Simulation summary

| Crystal | Space group | System | Functional | Computed lowest direct bandgap [eV] | measured |
|---|---|---|---|---|---|
| In2GaP3 | P3m1 | - | DFT-PBEsol | 0.535 | - |
| HfTiO4 | I-4m2 | +2% biaxial strain in the (001) plane, other dimensions held | GW (G0W0 from PBE) | 4.080 | - |
| ilmenite-type LiO₃Ta | R3̄ | - | revTPSS | 4.526 | LiO3Ta (R3c): smallest direct gap = 4.9 eV (298 K) |
| scandium indium aluminum nitride ScInAl₂N₄ | P3m1 | - | HSE03 | 2.486 | - |
| ordered W₀.₅Mo₀.₅O₃ | P4mm | pressure: 6 GPa | DFT-PBEsol | 0.172 | - |
| ordered Sc₀.₅Al₀.₅N | P3m1 | - | DFT-HSE06 | 4.612 | - |
| ordered Mg₀.₅Zn₀.₅O | R3̄m | +3% uniaxial strain parallel to [112̄0] | PBE0 | 4.678 | Mg0.5Zn0.5O (alloy, P63mc): band gap = 4.5 eV (film) |
| Al₃As₃InN | Cm | (001) biaxial strain, ε = +2% | HSE06@PBE | 1.067 | - |
| YAlO3 | R3m | - | PBE+D3(BJ) | 2.167 | - |
| NbNO | I41md | at 8 GPa | PBE0@PBE | 3.428 | NbNO (P21/c): optical gap = 2.1 eV (at an unstated temperature, on a film) |
| Ag2InScO4 | P-3m1 | +1% biaxial strain in the (0001) plane | DFT-PBE | 1.619 | - |
| BeCdClN | P3m1 | - | DFT-PBEsol | 0.471 | - |
| ordered In₀.₇₅Al₀.₂₅N | Pm | - | mBJ | 1.378 | - |
| CdSbS2Br | C2/m | - | HSE06@PBE | 2.325 | - |
| palladium telluride PdTe₂ | - | nanosheet, biaxial strain ε∥ = -2% | GLLB-SC | 2.034 | - |
| CGe₂O₆ | C2 | - | DFT-PBEsol | 3.765 | - |